{"formula": "strontium copper nitride (SrCu2N2)", "sg": "P2/m", "case": "(110) surface plane, t_film = 5.0 Å", "xc": "PBE", "computed band gap [eV]": 0.00}
{"formula": "hafnium zirconium nitride (HfZr3N4)", "sg": "C2/m", "case": "neutral hafnium vacancy defect (VHf), 32-atom host supercell", "xc": "PBEsol", "density of states within about 0.4 eV of the Fermi level [states/eV per atom]": 0.266}
{"formula": "YScTaNbO8", "sg": "C2", "xc": "PBE", "computed band gap [eV]": 3.50}
{"formula": "tetragonal germanium dioxide", "case": "(001) surface plane, t_film = 8.7 Å", "xc": "LDA", "computed band gap [eV]": 0.56, "lab value": "bulk GeO2 (rutile, P42/mnm): band gap = 4.68 eV"}
{"formula": "zinc cadmium oxide (Zn3CdO4)", "sg": "P-43m", "xc": "PBE", "bulk modulus [GPa]": 118}
{"formula": "thallium(I) oxide", "sg": "R-3m", "case": "nanosheet, 1 ML", "xc": "PBE+D3(BJ)", "remark": "doubtful", "energy of formation [eV/atom]": -0.48}
{"formula": "NaScN2I2", "sg": "P4/mbm", "case": "sulfur at the iodine position (SI), dopant: S, 12.5%", "xc": "PBEsol", "density of states within about 0.4 eV of the Fermi level [states/eV per atom]": 0.424}
{"formula": "A-type gadolinium oxide", "case": "(0001) surface plane, t_film = 5.8 Å", "xc": "PBEsol", "surface energy [J/m2]": 0.87}
{"formula": "scandium niobium carbide (ScNbC2)", "sg": "R-3m", "case": "neutral niobium vacancy defect (VNb), in-plane biaxial strain of -0.5%, (0001) orientation (pseudocubic {111}), 28-atom simulation cell, elemental phases as reference", "xc": "PET-MAD-S 1.6 (machine-learned potential)", "defect formation energy [eV]": 9.22}
{"formula": "AuCuBi", "sg": "P4/nmm", "case": "(100) surface, 10.5 Å film", "xc": "PBEsol", "mean distance to the nearest neighbour [Å]": 2.690, "distance between the film's outermost nuclei [Å]": 8.406, "shortest distance between two atoms [Å]": 2.631}
{"formula": "Cd2PI", "sg": "R3m", "case": "(11-20) surface, 4.3 Å film", "xc": "LDA", "ionization energy [eV]": 5.81}
{"formula": "barium strontium silicide (Ba3SrSi8)", "sg": "R32", "xc": "PBE", "bulk modulus [GPa]": 54}
{"formula": "strontium zinc antimonide (SrZn2Sb2)", "sg": "P-3m1", "xc": "PW91", "density of states within about 0.4 eV of the Fermi level [states/eV per atom]": 0.051}
{"formula": "thallium yttrium sulfide (TlYS2)", "sg": "R-3m", "case": "(11-20) surface plane, t_film = 4.0 Å", "xc": "LDA", "electron affinity [eV]": 3.39}
{"formula": "sodium zinc sulfide (Na2Zn2S3)", "sg": "P2_1/c", "case": "(010) surface plane, t_film = 7.1 Å", "xc": "HSE06@PBE", "computed smallest direct gap [eV]": 3.494, "lab value": "bulk Na2Zn2S3 (C2/c): band gap = 3.6 eV (powder, diffuse reflectance)"}
{"formula": "aluminum nitride", "case": "(11-20) surface plane, t_film = 9.3 Å", "xc": "PBEsol", "electron affinity [eV]": 2.89, "lab value": "AlN (wurtzite, P63mc): electron affinity = 1.9 eV (298 K)"}